Calculated properties

B4PAs2Sb [R3m]; GFN1-xTB (tight binding) (remark: without LO-TO splitting); highest Γ-point phonon frequency 763 1/cm
ScBN2 [P3m1]; PBEsol (remark: without LO-TO splitting); highest Γ-point phonon frequency 1181 1/cm
PdNi3 [C2/m], +1.6% uniaxial strain along [001]; MACE-MPA-0 (machine-learned potential); atomic volume 12.2 Å³/atom
Ni3O4 [Fd-3m]; PBEsol (remark: without LO-TO splitting); highest Γ-point phonon frequency 650 1/cm
tetragonal lead titanate [P4mm], +1.6% uniaxial strain along [001]; GW (G0W0@PBE) (remark: doubtful: the step to a band edge, which was taken from another method's bands, may not hold here); calculated bandgap 3.83 eV
HfNbN2 [P4/mmm]; PBEsol; mass per unit volume 11.39 g/cm^3; average nearest-neighbor distance 2.190 Å; unit-cell parameter a 3.136 Å; lattice constant c 13.31 Å; mean bond length between the Nb site and its 6 nearest neighbours 2.212 Å
Eu2STe [R-3m]; PET-OMat-S (machine-learned potential); B0 42 GPa
ZrVSi2 [Immm], on the lattice of TiVSi2; vdW-DF-cx; DOS within ~0.2 eV of EF 0.609 states/eV per atom; average vF 4.726 10⁵ m/s
gadolinium tantalate (GdTaO4) [P2/c], +2% biaxial strain in the (001) plane; PBEsol; unit-cell parameter a 5.258 Å; lattice parameter b 5.585 Å; lattice constant c 5.263 Å; mass per unit volume 8.708 g/cm^3; average nearest-neighbor distance 1.992 Å; min. O–1NN distance 1.885 Å [measured: GdTaO4 (P2/c): a = 5.17 Å (on the paper's own axes)]
YCl [P63mc]; LDA; calculated bandgap 0.00 eV
boron arsenide (BAs) [P63/mmc], -3% biaxial strain in the (0001) plane; LDA; strain energy per atom 52.33 meV atom⁻¹; average in-plane stress (tensile positive) -17.07 GPa
SiGe [Cm], -3% uniaxial strain along [100]; PET-OMat-S (machine-learned potential); strain energy per atom 8.217 meV atom⁻¹; σ_uniaxial (tensile > 0) -3.973 GPa